Calculations on W2Ru2CoPdSi6 (No. 42) with r²SCAN yield a V/N of 15 Å^3/atom.
With GFN1-xTB (tight binding), we obtain for GeSi7C2 (No. 8) a V/N of 18 Å^3/atom.
With PET-OMat-S (machine-learned potential), we obtain for Sr2FeRuO6 (Fm-3m) a V/N of 12 Å^3/atom.
Calculations on AgCuAl3 (No. 107) with PBEsol yield a V/N of 15 Å^3/atom.
Calculations on MgAl2S4 (No. 121) with AM05 yield a V/N of 22 Å^3/atom. Experimentally, MgAl2S4 (Pnma) has a volume of 19.10 Å³/atom (diffraction).
Calculations on NdNi2Ge2 (No. 139) with PBEsol yield a V/N of 16 Å^3/atom.
With PET-MAD-S 1.6 (machine-learned potential), we obtain for Ti2CPb (No. 12) a V/N of 16 Å^3/atom.
With r²SCAN, we obtain for YGe3 (No. 63) a V/N of 21 Å^3/atom.
Calculations on BeMg3S4 (No. 121) with MACE-MPA-0 (machine-learned potential) yield a V/N of 21 Å^3/atom.
With SevenNet-l3i5 (machine-learned potential), we obtain for CrB-type NiB a V/N of 8 Å^3/atom. Experiment gives it a volume of 8.02 Å³/atom (diffraction).
With r²SCAN, we obtain for MgZrCo2 (No. 225) a V/N of 14 Å^3/atom.
Calculations on Ag4Al3 (No. 12) with r²SCAN yield a V/N of 16 Å^3/atom.
With PBEsol, we obtain for Pt3Ni7 (No. 25) a V/N of 12 Å^3/atom.
Calculations on BaMgBiH (No. 156) with r²SCAN yield a V/N of 27 Å^3/atom.
Calculations on LiGaO2 (No. 122) with PBEsol yield a V/N of 11 Å^3/atom. Measurements on LiGaO2 (Pna21) find a volume of 10.75 Å³/atom (diffraction).
With PBEsol, we obtain for CaRh2B2 (Fddd) a V/N of 14 Å^3/atom. When it is measured, the volume is 14.29 Å³/atom (diffraction).
Calculations on MgCu2Zn4 (No. 166) with PBEsol yield a V/N of 14 Å^3/atom.
Calculations on Ca6SeTe5 (No. 12) with HSE06 yield a V/N of 31 Å^3/atom.
Calculations on Ag2Cu4BiAsSe8 (No. 38) with PET-OMat-S (machine-learned potential) yield a V/N of 25 Å^3/atom.
Calculations on NiAuSn2 (No. 59) with r²SCAN yield a V/N of 20 Å^3/atom.
Calculations on AgGaTe2 (No. 31) with r²SCAN yield a V/N of 31 Å^3/atom. Experiment gives AgGaTe2 (I-42d) a volume of 29.51 Å³/atom (diffraction).
Calculations on Cs4RbCuSb2 (No. 166) with PET-OMat-S (machine-learned potential) yield a V/N of 46 Å^3/atom.
With PBEsol, we obtain for Yb2Ni4AsP3 (No. 38) (remark: doubtful: it relaxed to a cell whose proportions differ from the given one's by over 8%) a V/N of 14 Å^3/atom.
Calculations on Ta2Cr2O11 (R-3m) with HSE06+D3 yield a V/N of 15 Å^3/atom.
With SevenNet-0 (machine-learned potential), we obtain for HfTa3Si2 (No. 42) a V/N of 17 Å^3/atom.
Calculations on wurtzite BeO (P63mc) with r²SCAN yield a V/N of 7 Å^3/atom. Experiment gives it a volume of 6.90 Å³/atom (diffraction).
Calculations on Ta6MoW4Co (No. 44) with HSE12 yield a V/N of 16 Å^3/atom.
With rVV10, we obtain for Ti2VSe6 (No. 12) a V/N of 23 Å^3/atom.
With PBEsol, we obtain for CSi3 (No. 67) a V/N of 16 Å^3/atom.
With SCAN, we obtain for RbICl6 (No. 166) a V/N of 30 Å^3/atom.
Calculations on MoNi5 (Cmmm) with PET-OMat-S (machine-learned potential) yield a V/N of 11 Å^3/atom.
With PET-OMAD-S (machine-learned potential), we obtain for Ba2CdP2 (No. 36) a V/N of 30 Å^3/atom.